compound & space group & system & method & remark & result & experiment \\
\hline
Mg-Ni-Cu compound Mg₂NiCu & Fm3̄m & - & vdW-DF2 & without LO-TO splitting & highest Γ-point phonon frequency 283 cm-1 & - \\
MgSiO₃ & Ibam & shear strain of +3.38% between the [001] and [010] directions & evGW0@r²SCAN & - & theoretical energy gap 7.57 eV & unstrained MgSiO3 (enstatite, Pbca): band gap = 8.8 eV (300 K, normal-incidence specular reflectance) \\
RbRhS2 & R3m & - & PBEsol on HSE06 bands + SOC & - & 300 K electron mobility averaged over x, y and z 108.4 cm² V⁻¹ s⁻¹; mobility of electrons within the basal plane at room temperature 135.7 cm² V⁻¹ s⁻¹; μn (∥ c, T = 300 K) 53.79 cm² V⁻¹ s⁻¹; hole mobility μh at room temperature (averaged over directions) 15.77 cm² V⁻¹ s⁻¹; hole mobility in the ab plane at room temperature 19.74 cm² V⁻¹ s⁻¹; μh along c at room temperature 7.836 cm² V⁻¹ s⁻¹ & - \\
V-Pd compound VPd₂ & Immm & -2.4% uniaxial deformation along [001] & AM05 & - & N(E) within ~0.2 eV of EF 0.816 states/eV per atom; average vF 4.106 10⁵ m/s; E(ε) − E(0) 6.108 meV per atom; uniaxial stress σ (positive in tension) -6.029 GPa & - \\
CGe7 & P3m1 & - & AM05 & - & N(E) within ~0.2 eV of EF 0.089 states/eV per atom & - \\
CdZnSSe & Pmm2 & - & SG4 & - & theoretical energy gap 0.95 eV & Cd0.5Zn0.5S0.5Se0.5 (wurtzite, P63mc): band gap = 2.45 eV (film, 300 K, optical transmission) \\
Y6Al2CrN3 & C2/m & - & HSE06 hybrid DFT & not the ground state & E_form -0.91 eV atom⁻¹ & - \\
Sc2GaAlN4 & P2/m & +2% uniaxial strain along [100] & evGW@r²SCAN & doubtful: the result may have an error that comes from the set-up or the analysis & theoretical Eg (direct) 2.850 eV & - \\